YBi2O4Br (P4/mmm): calculated and measured properties

Lattice constant c. Calculations give 9.356 Å with DFT-PBE, 9.097 Å with DFT-PBEsol and 9.259 Å with DFT-r2SCAN. Experiment gives 9.144 Å (diffraction).

Lattice constant a. Calculations give 3.913 Å with DFT-PBE, 3.863 Å with DFT-PBEsol and 3.879 Å with DFT-r2SCAN. Measurements give 3.868 Å (diffraction).

Volume. Calculations give 17.38 Å³/atom with rev-vdW-DF2, 16.97 Å³/atom with DFT-PBEsol, 17.09 Å³/atom with r²SCAN+rVV10, 17.91 Å³/atom with DFT-PBE, 17.41 Å³/atom with PET-MAD-S 1.6 (machine-learned potential), 17.86 Å³/atom with MACE-MPA-0 (machine-learned potential), 17.42 Å³/atom with DFT-r2SCAN, 16.66 Å³/atom with DFT (LDA), 17.97 Å³/atom with rMS-RPBEl and 17.23 Å³/atom with MACE-MPA-0+D3(BJ) (machine-learned potential). Measurements give 17.10 Å³/atom (diffraction).